First-principles data

Al4AsP3 (P-43m), -0.75% biaxial strain in the (111) plane; GW (G0W0@PBE); theoretical direct gap Eg,dir 1.867 eV
ordered ZnS0.8Se0.2 (#119); HSEsol; theoretical direct gap Eg,dir 2.936 eV
cubic perovskite BZO, (110) plane strained biaxially by -1.2%; GGA-PBEsol; theoretical direct gap Eg,dir 3.227 eV; vs experimental value: unstrained BaZrO3 (cubic perovskite, Pm-3m): smallest direct gap 4.89 eV (UV-visible transmittance)
InN3Sc2 (#164), uniaxial [0001] strain of +2%, laterally clamped; LDA; theoretical direct gap Eg,dir 1.933 eV
ordered Ga0.5Al1.5O3 (#146), (0001) plane strained biaxially by +2.4%; PBE+D3; theoretical direct gap Eg,dir 3.964 eV; vs experimental value: Ga0.5Al1.5O3 (alloy, R-3c): band gap 7.88 eV (film, XPS energy-loss onset)
Si5Sn (#119), -1.2% strain applied along the [100] axis; GGA-PBE; theoretical direct gap Eg,dir 0.355 eV
Au2K3O2Rb3 (#115), uniaxial [110] strain of +2.4%, laterally clamped; revPBE+D3(BJ); theoretical direct gap Eg,dir 0.331 eV
MgO10Si4Zn (#38), same cell size and shape as MgZnGe4O10; HSE03; theoretical direct gap Eg,dir 4.370 eV
Ba2TiZrO6 (P4/mmm), +1% uniaxial strain along [100]; rev-vdW-DF2; theoretical direct gap Eg,dir 2.292 eV
HfO8Si2Sn (#6), (001) plane strained biaxially by +2%; AM05; theoretical direct gap Eg,dir 2.086 eV
cubic STO, Pmmm initial structure; GGA-PBE; theoretical direct gap Eg,dir 2.233 eV; vs experimental value: smallest direct gap 3.75 eV (cubic perovskite)
ordered In0.5Al0.5N (#156); GW (G0W0@PBE); theoretical direct gap Eg,dir 1.710 eV; vs experimental value: In0.5Al0.5N (alloy, wurtzite, P63mc): optical gap 2.56 eV (film, sputtered on sapphire, degenerate n-type 10^20-10^21 cm-3, Burstein-Moss shifted)